Simulation summary

* Ba5OS4 in No. 166: rev-vdW-DF2 volume 30 Å³ per atom
* MoHf3N6 in No. 36: DFT-r2SCAN net spin moment 0.0 μ_B/atom
* BiPd in No. 14: DFT-PBEsol volume 21 Å³ per atom [experiment: BiPd (P63/mmc): volume = 22.04 Å³/atom (diffraction)]
* chalcopyrite silver aluminum selenide: fully quasi-harmonic phonons in HSE06 (with r2SCAN's k-mesh correction) HSE06 fully quasi-harmonic mean linear CTE at 300 K 8.0 ×10⁻⁶ K⁻¹
* VMnCuO4 in No. 63: r2SCAN+U with the gap of HSE06, with independent particles Im(ñ) of the film at 193 nm 0.96, film refractive index at 193 nm 1.97
* ScCuBaSe3 in No. 63: DFT-HSE06 theoretical energy band gap 1.5 eV
* C15 Laves phase V2Ta: r2SCAN, from the optical spectrum plasma frequency of the conduction electrons 3.33 eV
* AgErTe2 in No. 113: DFT-HSE06 (remark: 4f levels left out) theoretical minimum vertical gap between the valence and conduction bands 1.45 eV
* AuPtBa2 in No. 38: r2SCAN, intrinsic part, bands filled at 300 K σ_SH (r2SCAN, spin ∥ spin current) 183 ħ/e S/cm, σ_SH (r2SCAN) -55 ħ/e S/cm
* LiCoPO5H in No. 2: r2SCAN+U bulk modulus B 118 GPa
* AlPtSc in No. 189: DFT-PBEsol bulk modulus B 136 GPa
* Zn4MgTe5 in No. 119: DFT-HSE06 theoretical minimum vertical gap between the valence and conduction bands 2.42 eV
* Y2FeSbO7 in Imma: r2SCAN+U formation energy per atom -2.8 eV per atom
* Ta5Se2(001) in No. 139: r2SCAN+rVV10 electron work function 3.9 eV
* Ga4CaBaO8 in No. 162: DD-r2SCANH with spin-orbit coupling E_g^dir − E_g (DD-r2SCANH) 0.00 eV
* LaTcSi in P4/nmm, (001) surface: DFT-r2SCAN electron work function 2.0 eV
* ZnBa2As2 in No. 72: r2SCAN with independent particles and HSE06's gap polarization anisotropy of the absorption onset 0.12 eV, high-frequency dielectric constant ε_∞ in the independent-particle approximation 9.05
* ZrP2 (zirconium diphosphide) in No. 62: DFT-r2SCAN net spin moment 0.0 μ_B/atom
* ilmenite-type MnZnO3: DFT-r2SCAN bulk modulus B 195 GPa
* Sn2S3 in P-3m1, (0001) surface: r2SCAN+rVV10 electron work function 5.2 eV [experiment: Sn2S3 (Pnma): work function = 3.97 eV (single crystal, 300 K, XPS secondary electron cutoff)]
* CuMnSb2(11-22) in No. 164: DFT-r2SCAN electron work function 4.6 eV
* CaSr2Si2N2 in No. 11: DFT-r2SCAN r2SCAN product λ⟨ω²⟩ of EPC constant and mean square phonon frequency 275 meV², α²F-weighted log-average phonon energy from r2SCAN 25.1 meV
* CdMg3S4 in No. 215: r2SCAN's bands fitted to HSE06's (with spin-orbit coupling) band-gap energy of the bands employed, from HSE06 with spin-orbit coupling (SOC) 3.76 eV
* V4SiC3 in No. 194: phonons alone in r2SCAN, at 300 K electron mean free path λ at 300 K (r2SCAN, with any SOC correction) 1.8 nm, phonon-limited electrical resistivity at 300 K (r2SCAN, including any spin-orbit correction) 60.49 uOhm cm